PET-OMAD, Reuss's bound at 300 K (on a structure that the potential relaxed and DFT didn't) gives NaTlBi2 [#123] a Reuss bulk modulus at room temperature from a machine-learning interatomic potential of 31 GPa. r²SCAN+rVV10 predicts that KH3Cl4 [R3m] has a volume per atom of 24.0 A^3/atom. r2SCAN gives HfTlPb [#129] a formation energy of 0.06 eV atom⁻¹. HSE06 predicts that TiNb2O7 [Cm] has a calculated minimum direct energy gap of 3.78 eV. HSE06 gives alpha-Bi2O2(SeO3) [#39] a net magnetic moment μ of 0.00 μB per atom. r2SCAN predicts that Y2NbRu3 [#123] has a volume per atom of 18.2 A^3/atom. r²SCAN+rVV10 gives BiSF [#62] a highest Γ-point phonon frequency without LO–TO splitting of 316 cm^-1. r2SCAN gives ScZr3In2N2 [P3m1] a net magnetic moment μ of 0.00 μB per atom. r2SCAN gives Zr2Tc3Co [#166] (remark: the magnetic order is undecided) a net magnetic moment μ of 0.30 μB per atom. r²SCAN+rVV10 gives NbO2F [Cc] a static dielectric constant of 43.7. As measured, NbO2F (alloy, Pm-3m) has a static permittivity of 80 (film, impedance analyser). r²SCAN+rVV10 predicts that ZrBrCl [#6] has a 4ph scattering rate Γ_4ph normalised by the total rate for heat-carrying modes at room temperature (BTE with r2SCAN force constants) of 3 % and a κ_lat along the highest-conductivity axis (T = 300 K, r2SCAN+rVV10) of 22.8 W/mK. HSE06 predicts that 1T'''-MoS2 has a calculated minimum direct energy gap of 1.01 eV.